β-GaS: calculated and measured properties

Volume: calculated: HSE06 24.24 Å³/atom; rev-vdW-DF2 21.68 Å³/atom; LDA 20.67 Å³/atom; r2SCAN0 22.4 Å³/atom; PBE 25.35 Å³/atom; PBE0 24.25 Å³/atom; r2SCAN 22.56 Å³/atom; PBEsol 22.09 Å³/atom; OFR2 21.98 Å³/atom; HSEsol 22.11 Å³/atom; PET-OMAD-S+D3(BJ) (machine-learned potential) 20.23 Å³/atom; PBEsol+D3 20.86 Å³/atom; PBEsol+D3(BJ) 20.62 Å³/atom; PBE+D4 21.19 Å³/atom | measured: 21.57 Å³/atom (diffraction)
Formation energy: calculated: r2SCAN -0.777 eV/atom; MACE-MPA-0 (a learned potential that was trained on PBE), at its own relaxed structure and not DFT's -0.661 eV/atom; optB86b-vdW -0.681 eV/atom; PBE -0.66 eV/atom; rev-vdW-DF2 -0.68 eV/atom; MS2 -0.683 eV/atom; PET-OMAD-S+D3(BJ) (machine-learned potential) -0.736 eV/atom; PBE0 -0.773 eV/atom; BEEF-vdW, with its ensemble's spread -0.673 eV/atom; r2SCAN+D4 -0.777 eV/atom; PBEsol -0.661 eV/atom; HSE06 -0.76 eV/atom; r2SCAN+D3 -0.779 eV/atom; LDA -0.726 eV/atom | measured: -194.1 kJ/mol, or -1.006 eV/atom (formation enthalpy, 298 K); -209.3 kJ/mol, or -1.085 eV/atom (formation enthalpy, 298 K); -46.4 kcal/mol, or -1.01 eV/atom (formation enthalpy, 298 K, combustion calorimetry); -209.2 kJ/mol, or -1.0841 eV/atom (formation enthalpy, 298 K)
C44: calculated: optB88-vdW 9.9 GPa; r2SCAN+rVV10 9.9 GPa; HSE06+D3 12.1 GPa; LDA 9.8 GPa; vdW-DF-cx 10.1 GPa; r2SCAN+D4 9.3 GPa; PBE0 0.9 GPa; BEEF-vdW 3.5 GPa; vdW-DF2 4.3 GPa; r2SCANh 4.8 GPa; optB86b-vdW 10.3 GPa; PBEsol 3.9 GPa; r2SCAN 5.2 GPa; r2SCAN0 4.7 GPa | measured: 9.96 GPa
Static dielectric constant: calculated: PBE0 6.84; r2SCAN+rVV10 8.03; PBEsol 8.32; HSE06 6.94; PBE 7.4; r2SCAN 7.7; LDA 8.89; HSE06+D3 8.04; revPBE+D3 9; PBE+D3(BJ) 8.885; HSEsol 7.48; r2SCAN and r2SCAN+rVV10 8.03; r2SCANh 7.44; PBE+D3 8.82 | measured: 8.63 (average over crystal directions)
C12: calculated: rVV10 28.4 GPa; r2SCAN+D4 32.1 GPa; PBE0 25.7 GPa; PBE+D3 28.3 GPa; PBEsol 27.4 GPa; optB86b-vdW 28.7 GPa; HSEsol 29.9 GPa; LDA 32.5 GPa; LAK 29 GPa; revPBE+D3 29.7 GPa; vdW-DF3-opt2 28.8 GPa; rev-vdW-DF2 28.16 GPa; OFR2 29.5 GPa; r2SCAN 29.4 GPa | measured: 33.4 GPa (Brillouin scattering by Polian et al.); 35.7 GPa (single crystal); 33 GPa
C13: calculated: rVV10 12.1 GPa; PBEsol 3.7 GPa; BEEF-vdW 4.9 GPa; PBE+D3(BJ) 10.73 GPa; PBE0 0.8 GPa; optB88-vdW 10.4 GPa; LDA 10.6 GPa; HSE06+D3 12.2 GPa; optB86b-vdW 10.3 GPa; MS2 2 GPa; r2SCAN0 4.7 GPa; r2SCAN+D4 9.5 GPa; PBE+D3 9.7 GPa; r2SCAN 4.9 GPa | measured: 15 GPa (295 K, ultrasound); 14.3 GPa (single crystal)
Hole mobility at 300 K: calculated: PBEsol on HSE06 bands+SOC 67.76 cm²/(V s); AMSET without the carriers' screening of phonons (r2SCAN's bands fitted to HSE06's, with spin-orbit coupling) 84 cm²/(V s) | measured: 80 cm²/(V s) (295 K); 5 cm²/(V s) (single crystal, 298 K, Hall mobility, p-type, under illumination, photo-Hall effect)